In the lab, LaSO (Cmce) shows a volume of 19.43 Å³/atom (diffraction). At the PBEsol+D3(BJ) level, LaSO (space group Cmce) shows a volume of 19 Å³ per atom. In the lab, PuCo2 (Fd-3m) shows a volume of 14.55 Å³/atom (diffraction). At the PBEsol level, cubic PuCo2 (space group Fd-3m) (remark: doubtful) shows a volume of 14 Å³ per atom. According to PBEsol, ZrRh2Ga (space group Fm-3m) has a density of 9.960 g/cm³, a mean distance to the nearest neighbour of 2.708 Å, a lattice constant a of 6.254 Å and a mean distance from the Rh site to its 8 nearest neighbours of 2.708 Å. According to r²SCAN, tetragonal GdNb2Al4 (space group I4/mmm) has a volume of 19 Å³ per atom.